## Ga4AsP3 in P-43m
r2SCAN meta-GGA results
pressure derivative of the highest mode frequency: 5.3 cm-1/GPa
Grüneisen constant of the highest-frequency vibration: 1.24
smallest Gruneisen parameter of phonon modes at 50 cm-1 and above: -0.9
modulus of volume elasticity: 84 GPa

## LaV3O9 in P21/m
r2SCAN meta-GGA results
pressure derivative of the highest mode frequency: 3.0 cm-1/GPa
Grüneisen constant of the highest-frequency vibration: 0.19
smallest Gruneisen parameter of phonon modes at 50 cm-1 and above: -0.9
modulus of volume elasticity: 61 GPa

## grossite CaAl4O7
r2SCAN meta-GGA results
pressure derivative of the highest mode frequency: 6.3 cm-1/GPa
Grüneisen constant of the highest-frequency vibration: 0.82
smallest Gruneisen parameter of phonon modes at 50 cm-1 and above: -3.7
modulus of volume elasticity: 123 GPa
expt.: bulk modulus 123 GPa (single crystal, high-pressure synchrotron single-crystal X-ray diffraction)

## W2SeS3 in P-6m2
r²SCAN+rVV10 results
pressure derivative of the highest mode frequency: 3.5 cm-1/GPa
Grüneisen constant of the highest-frequency vibration: 0.33
smallest Gruneisen parameter of phonon modes at 50 cm-1 and above: 0.15
modulus of volume elasticity: 41 GPa

## LiNb3O8 in P21/c
r2SCAN meta-GGA results
pressure derivative of the highest mode frequency: 2.7 cm-1/GPa
Grüneisen constant of the highest-frequency vibration: 0.31
smallest Gruneisen parameter of phonon modes at 50 cm-1 and above: -0.39
modulus of volume elasticity: 105 GPa

## MnFe6Ge6 in P6/mmm
r2SCAN meta-GGA results
pressure derivative of the highest mode frequency: 6.4 cm-1/GPa
Grüneisen constant of the highest-frequency vibration: 2.39
smallest Gruneisen parameter of phonon modes at 50 cm-1 and above: 0.77
modulus of volume elasticity: 124 GPa

## perovskite-type YRh3B in Pm-3m
r2SCAN meta-GGA results
pressure derivative of the highest mode frequency: 6.1 cm-1/GPa
Grüneisen constant of the highest-frequency vibration: 2.33
smallest Gruneisen parameter of phonon modes at 50 cm-1 and above: 1.6
modulus of volume elasticity: 195 GPa

## KGd(CO3)2 in C2/c
r2SCAN meta-GGA results
pressure derivative of the highest mode frequency: 4.7 cm-1/GPa
Grüneisen constant of the highest-frequency vibration: 0.16
modulus of volume elasticity: 52 GPa

## Ti8AlC4 in I4/m
r2SCAN meta-GGA results
pressure derivative of the highest mode frequency: 5.4 cm-1/GPa
Grüneisen constant of the highest-frequency vibration: 1.22
smallest Gruneisen parameter of phonon modes at 50 cm-1 and above: -0.5
modulus of volume elasticity: 153 GPa

## CuAu-ordered CuInS2
r2SCAN meta-GGA results
pressure derivative of the highest mode frequency: 6.2 cm-1/GPa
Grüneisen constant of the highest-frequency vibration: 1.50
smallest Gruneisen parameter of phonon modes at 50 cm-1 and above: -1.2
modulus of volume elasticity: 74 GPa
expt.: CuInS2 (chalcopyrite, I-42d): bulk modulus 71.1 GPa

## Nb3Al2C in P4132
r2SCAN meta-GGA results
pressure derivative of the highest mode frequency: 5.3 cm-1/GPa
Grüneisen constant of the highest-frequency vibration: 1.57
smallest Gruneisen parameter of phonon modes at 50 cm-1 and above: 1.13
modulus of volume elasticity: 199 GPa

## YWB4 in Pbam
r2SCAN meta-GGA results
pressure derivative of the highest mode frequency: 5.5 cm-1/GPa
Grüneisen constant of the highest-frequency vibration: 1.44
smallest Gruneisen parameter of phonon modes at 50 cm-1 and above: 0.89
modulus of volume elasticity: 228 GPa